When SrCd2N2 (space group P-3m1) is calculated with r2SCAN meta-GGA, the unit-cell edge length a is 3.793 Å, the length of lattice vector c is 6.627 Å, the ρ is 6.845 g/cm3, the average nearest-neighbor distance ⟨d$_{NN}$⟩ is 2.397 Å and the average distance from Sr to its 6 nearest neighbors is 2.726 Å.

When InCo$_{2}$Mg (space group #225) is calculated with HSE06 hybrid DFT, the enthalpy of formation is 0.29 eV atom⁻¹.

When Cu3PdNi4 (space group R-3m) is calculated with r²SCAN+rVV10, the magnetization M is 0.32 μ_B/atom.

We ran r²SCAN+D3(BJ) on TiCsO$_{6}$I (space group #149) (remark: doubtful) and found that its directionally averaged hole effective mass (harmonic mean) is 1.960 m0.

We ran DFT (PBEsol) on SnLu$_{2}$Se (space group #166) and found that its volume is 24.4 A^3/atom.

We ran r2SCAN meta-GGA on alpha-zinc pyrovanadate (space group #15) (+3% (001) biaxial strain) and found that its low-frequency dielectric constant is 9.9. Measurements on unstrained Zn2V2O7 (C2/c) find a static permittivity of 9.67 (polycrystal, microwave dielectric measurement).

When Sn2SSeTe2 (space group #156) is calculated with BEEF-vdW (remark: doubtful: it relaxed to a cell whose proportions differ from the given one's by over 8%), the density of states N(E) averaged over approximately E$_{F}$ ± 0.2 eV is 0.331 states/eV per atom.

We ran DFT (PBEsol) on Pd2CuSn (space group P4/mmm) and found that its volume is 15.1 A^3/atom.

When Al$_{3}$PtPd$_{2}$ (space group #123) is calculated with r2SCAN meta-GGA, the volume is 14.3 A^3/atom.

We ran mTASK on In$_{2}$AuTi (space group #123) (uniaxially strained by -1.2% along [001]) and found that its density of states N(E) averaged over approximately E$_{F}$ ± 0.2 eV is 0.517 states/eV per atom and its average Fermi velocity is 4.798 10⁵ m/s.

We ran WC on ZnPdLaCa (space group #38) and found that its density of states N(E) averaged over approximately E$_{F}$ ± 0.2 eV is 0.758 states/eV per atom and its average Fermi velocity is 3.262 10⁵ m/s.

We ran PET-OMAD-S (machine-learned potential) on Na$_{2}$LiBN$_{2}$ (space group #139) and found that its lowest q = 0 optical phonon frequency ν$_{opt}$ (minus sign if imaginary) is -194.9 1/cm.

We ran r2SCAN meta-GGA on Zn$_{2}$NiCo (space group #123) and found that its magnetization M is 0.37 μ_B/atom.

We ran PET-OMAD-S (machine-learned potential) on zinc aluminate spinel (space group #227) and found that its lowest q = 0 optical phonon frequency ν$_{opt}$ (minus sign if imaginary) is 185.5 1/cm.

We ran rMS-RPBEl on CuPd (space group #166) and found that its density of states N(E) averaged over approximately E$_{F}$ ± 0.4 eV is 0.589 states/eV per atom and its E − E(CsCl-type) is 24.19 meV/atom.

We ran SevenNet-l3i5 (machine-learned potential) on CuNi$_{2}$Hf$_{3}$ (space group #123) and found that its enthalpy of formation is -0.34 eV atom⁻¹.

We ran HSE06 hybrid DFT on AlZn$_{2}$Au$_{3}$ (space group #65) (2.5 GPa) and found that its calculated energy band gap is 0.00 eV.

When PdAuYLa (space group #216) is calculated with r2SCAN meta-GGA, the ρ is 9.134 g/cm3, the average nearest-neighbor distance ⟨d$_{NN}$⟩ is 3.154 Å, the unit-cell edge length a is 7.283 Å and the average nearest-neighbor distance at the 8-coordinate Au site is 3.154 Å.

We ran r2SCAN meta-GGA on ZnLa$_{3}$N (space group #123) and found that its density of states N(E) averaged over approximately E$_{F}$ ± 0.2 eV is 0.879 states/eV per atom, its intraband plasma frequency ω$_{p}$ (isotropic average) is 4.116 eV, its in-plane Drude plasma frequency is 4.489 eV, its c-axis Drude plasma frequency is 3.244 eV, its direction-averaged ρλ is 13.05 10⁻¹⁶ Ω m² and its ρλ figure of merit for basal-plane transport is 10.97 10⁻¹⁶ Ω m².

When Cr2Ir (space group Cmcm) is calculated with r2SCAN meta-GGA, the volume is 12.5 A^3/atom.

When ordered Sn$_{0.5}$Ge$_{0.5}$S$_{2}$ (space group #4) is calculated with r²SCAN+SOC, the volume is 27.4 A^3/atom.

When L12 Pt3Ag (space group Pm-3m) (-1% uniaxial strain along [110]) is calculated with HSE06 hybrid DFT, the volume is 15.5 A^3/atom. As measured, unstrained Pt3Ag (Pm-3m) has a volume of 14.83 Å³/atom (diffraction).

When Ni$_{3}$Ta$_{4}$ (space group #191) is calculated with DFT (PBEsol), the volume is 14.3 A^3/atom.

When SnZn$_{3}$CdO$_{6}$ (space group #160) is calculated with r²SCAN+D3(BJ), the calculated energy band gap is 0.31 eV.